Computed values

- tetragonal ZrPt5P in P4/mmm, No. 123: r2SCAN volume 15.9 Å³ per atom
- Sr2Ta2O7 in Fd-3m: r2SCAN volume 13.7 Å³ per atom [measured: Sr2Ta2O7 (Cmc21): volume = 13.84 Å³/atom (diffraction)]
- rhombohedral Na2Pt(BO3)2 in R-3, No. 148: r2SCAN volume 10.2 Å³ per atom
- Na4ScPu3S8 in R-3m: r2SCAN volume 22.9 Å³ per atom